When BaYAgO3 (P21/m) is calculated with r²SCAN, the modulus of rigidity is 20.7 GPa, the E-modulus is 57.8 GPa, the Poisson's ratio is 0.39, the theoretical density is 5.70 g/cm^3, the bulk modulus B is 89.0 GPa and the universal elastic anisotropy index is 1.9.
When CuPd3Fe2 (P4/mmm, no. 123) is calculated with r²SCAN, the modulus of rigidity is 59.1 GPa, the E-modulus is 159 GPa, the Poisson's ratio is 0.35, the theoretical density is 10.1 g/cm^3, the bulk modulus B is 175 GPa and the universal elastic anisotropy index is 0.99.
When In3Mg (P4/mmm, no. 123) is calculated with r²SCAN, the modulus of rigidity is 7.5 GPa, the E-modulus is 21.3 GPa, the Poisson's ratio is 0.42, the theoretical density is 6.24 g/cm^3, the bulk modulus B is 43.1 GPa and the universal elastic anisotropy index is 0.65.
Experiment gives CaEr2S4 (Pnma) a density of 5.18 g/cm³ (orthorhombic). We ran r²SCAN on calcium erbium sulfide (Pnma, no. 62) and found that its modulus of rigidity is 35.9 GPa, its E-modulus is 92.0 GPa, its Poisson's ratio is 0.28, its theoretical density is 5.16 g/cm^3, its bulk modulus B is 69.7 GPa and its universal elastic anisotropy index is 0.51.
When NiAu2(CN)8·8H2O (P-1, no. 2) is calculated with r²SCAN+rVV10, the modulus of rigidity is 8.7 GPa, the E-modulus is 23.0 GPa, the Poisson's ratio is 0.32, the theoretical density is 2.67 g/cm^3, the bulk modulus B is 17.3 GPa and the universal elastic anisotropy index is 4.5.
We ran r²SCAN+rVV10 on C16H22O2 (P-1, no. 2) and found that its modulus of rigidity is 5.6 GPa, its E-modulus is 14.5 GPa, its Poisson's ratio is 0.28, its theoretical density is 1.24 g/cm^3, its bulk modulus B is 10.2 GPa and its universal elastic anisotropy index is 3.1.
When Y2NiCu3Al4 (P-4m2) is calculated with r²SCAN, the modulus of rigidity is 40.3 GPa, the E-modulus is 107 GPa, the Poisson's ratio is 0.33, the theoretical density is 5.26 g/cm^3, the bulk modulus B is 104 GPa and the universal elastic anisotropy index is 0.29.
Experiment gives BeI2 (Ibam) a density of 4.325 g/cm³ (orthorhombic, 298 K). We ran r²SCAN+rVV10 on α-beryllium iodide (Ibam, no. 72) and found that its modulus of rigidity is 6.4 GPa, its E-modulus is 16.0 GPa, its Poisson's ratio is 0.24, its theoretical density is 4.28 g/cm^3, its bulk modulus B is 9.8 GPa and its universal elastic anisotropy index is 1.9.
When A15 V3Sb (Pm-3n, no. 223) is calculated with r²SCAN, the modulus of rigidity is 86.3 GPa, the E-modulus is 225 GPa, the Poisson's ratio is 0.30, the theoretical density is 7.73 g/cm^3, the bulk modulus B is 188 GPa and the universal elastic anisotropy index is 0.40.
Measurements on SrN2 (I4/mmm) find a bulk modulus of 78 GPa (298 K, synchrotron powder XRD in a diamond-anvil cell). We ran r²SCAN on SrN2 (C2/c) and found that its modulus of rigidity is 38.0 GPa, its E-modulus is 95.9 GPa, its Poisson's ratio is 0.26, its theoretical density is 4.16 g/cm^3, its bulk modulus B is 66.9 GPa and its universal elastic anisotropy index is 1.6.
When Ba2LaWO6 (C2/m) is calculated with r²SCAN+U, the modulus of rigidity is 42.2 GPa, the E-modulus is 114 GPa, the Poisson's ratio is 0.35, the theoretical density is 7.17 g/cm^3, the bulk modulus B is 130 GPa and the universal elastic anisotropy index is 1.2.
In the lab, Be17Zr2 (R-3m) shows a Young's modulus of 310 GPa (266 K) and a density of 3.08 g/cm³ (given as specific gravity). When Be17Zr2 (R-3m, no. 166) is calculated with r²SCAN, the modulus of rigidity is 152 GPa, the E-modulus is 328 GPa, the Poisson's ratio is 0.08, the theoretical density is 3.12 g/cm^3, the bulk modulus B is 131 GPa and the universal elastic anisotropy index is 0.02.